DFT results

formula  space group  case  functional  remark  result  experiment
Cd2BaK2Te4(0 1 0)  C2/m, #12  d_slab = 9.2 Å  PBEsol  -  surface energy per unit area 0.39 J m-2  -
LaCoO3 (lanthanum cobalt oxide)  R-3c, #167  -  HSE06  doubtful: it includes the strain energy of another functional's geometry  formation enthalpy -2.52 eV/atom  formation enthalpy = -1232 kJ/mol (powder, 298.15 K, acid solution calorimetry)
Al2CuNi(1 1 0)  Fm-3m, #225  d_slab = 6.2 Å  HISS  doubtful  workfunction 4.94 eV  -
SnPd4Mg5(1 1 0)  P4/mmm, #123  d_slab = 4.4 Å  r2SCAN  -  DOS within ~0.2 eV of E_F 0.340 states/eV per atom  -
PdNaKSe2(1 1 0)  Cmc21, #36  d_slab = 10.7 Å  PBEsol  -  conduction band minimum below the vacuum level 3.66 eV  -
PdTiZr  P4/nmm, #129  -  r2SCAN  -  average volume per atom 18.0 A^3/atom  -
MgZr2  C2/m  (10-11) surface, 8.2 Å film  MGGAC  -  DOS within ~0.2 eV of E_F 1.142 states/eV per atom  -
ScPdNiGa  F-43m  (110) surface, 10.9 Å film  HSE06  doubtful: it includes the strain energy of another functional's geometry  surface energy per unit area 1.33 J m-2  -
AlAuTa2  Immm, #71  Cu_Au center, 1 out of 9  HSE06  -  DOS within ~0.4 eV of E_F 0.439 states/eV per atom  -
ordered HfS0.8Se1.2  P-1, #2  Te_S center (site 2 of 2), 1 out of 8  PBE0  -  calculated largest E_g near the Fermi energy 1.864 eV; calculated highest occupied to lowest unoccupied eigenvalue gap 1.864 eV  undoped HfS0.8Se1.2 (alloy, CdI2-type layered hexagonal, P-3m1): band gap = 1.54 eV (300 K, optical absorption)
Au2AgCuBa4O8  I4/mmm, #139  -  PBEsol+DMFT  doubtful: the cells may be in different spin or electronic states, so their differences needn't come from the stated change  largest local d moment surviving at long times in the paramagnet 0.095 μB; maximum equal-time d-shell moment 0.792 μB  -
Al2Cu2Ni  -  (0001) surface slab, around 10 Å in thickness, indices relative to the ordered structure's axes, outermost Al exchanged for In  r2SCAN  -  workfunction 3.56 eV  -
ordered Ge0.25Si0.75(1 0 0)  Pmmn, #59  H-terminated 5.8 Å slab  r2SCAN  -  conduction band minimum below the vacuum level 3.19 eV  -
ZnTe (zinc telluride)  Pmmn, #59  (0 1 0) facet, d_slab = 6.6 Å  HSE06  -  surface energy per unit area 0.16 J m-2  ZnTe (F-43m): surface energy = 0.56 J/m² ((110) face, fracture energy, fracture experiments)
InTlK4Cl6  C2/m, #12  -  N12-SX  doubtful  electron effective mass 1.09 m₀  -
ordered In0.875Ga0.125Se  P3m1, #156  neutral Ga_i center, 48-atom supercell, elemental reference states  r2SCAN+D3(BJ)  -  formation energy E_f 1.67 eV  -
beta-YDS  -  Rh_Y center, 1 out of 6  HSE06  -  calculated largest E_g near the Fermi energy 4.181 eV; calculated highest occupied to lowest unoccupied eigenvalue gap 4.181 eV  -
BaSi2 (barium disilicide)  Pnma, #62  Ir_Si center (site 2 of 3), 1 out of 16  optB88-vdW  -  calculated highest occupied to lowest unoccupied eigenvalue gap 0.000 eV  -
Al3B5N5P3  P1, #1  neutral V_P center (next to 4 B), cell size N_atoms = 32  r2SCAN+D3(BJ)  -  calculated largest E_g near the Fermi energy 0.929 eV; calculated highest occupied to lowest unoccupied eigenvalue gap 0.508 eV  -
CuZrP2  P4/nmm  (100) surface, 8.9 Å film  MS-B86bl  -  workfunction 4.39 eV  -
ordered Cs0.5K0.5ZnAs  P-3m1, #164  -  PBEsol  -  Debye temperature (elastic) 248.9 K  -
Al4PtCo2Ru  -  (11-20) surface slab, ~8 Å thick ({110} of the parent cubic lattice), outermost Al replaced by Ge  PBEsol  -  calculated electronic band gap 0.00 eV  -
BiCoS2  C2/m, #12  -  PBEsol  -  DOS within ~0.4 eV of E_F 0.309 states/eV per atom; VRH shear modulus G 26.42 GPa; Young's modulus E in the Hill approximation 72.67 GPa; Poisson's ratio (Voigt–Reuss–Hill average) 0.375; aggregate compressional wave velocity V_P 4.297 km s⁻¹; polycrystalline transverse sound velocity 1.920 km s⁻¹  -
CoPdAu2Sn4  C2/m  (010) surface, 10.3 Å film  PBEsol  -  workfunction 4.58 eV  -
ordered Ta7W0.5Mo0.5  P4/mmm, #123  neutral W_Ta center (site 4 of 5), cell size N_atoms = 32  r2SCAN+SOC  -  DOS within ~0.4 eV of E_F 1.158 states/eV per atom  -
AlZnPd2Sr(1 0 0)  I-4m2, #119  d_slab = 8.3 Å  r2SCAN  -  average nearest-neighbor distance 2.629 angstrom; geometric slab thickness excluding atomic radii 6.307 angstrom; min. internuclear distance 2.453 angstrom  -
NaCd4As3  R-3m  (11-20) surface, 6.7 Å film  SOGGA  -  DOS within ~0.2 eV of E_F 0.114 states/eV per atom  -
Lu4CS3  Cmmm, #65  -  PET-OMAD-S (machine-learned potential)  -  Debye temperature (elastic) 296.8 K  -
InYSe3  P3m1, #156  Te_Se center (next to 1 In), 1 out of 27  optB86b-vdW  doubtful: it includes the strain energy of another functional's geometry  substitution energy 0.79 eV  -
Ba2LuBiO6  C2/m  -  r2SCAN  -  lattice constant a 10.43 angstrom; b-axis length 6.024 angstrom; cell length c 6.048 angstrom  -
Sc4Ir3  R-3m  (0001) surface, 21.9 Å film  HSE06  -  DOS within ~0.2 eV of E_F 0.532 states/eV per atom  -
Ni3Pt2Co(0 1 0)  Cm, #8  d_slab = 5.3 Å  EAM (force field)  doubtful: the cells may differ in a second way, such as a distortion that only some of them made, so their differences needn't come from the stated change  surface energy per unit area 2.48 J m-2  -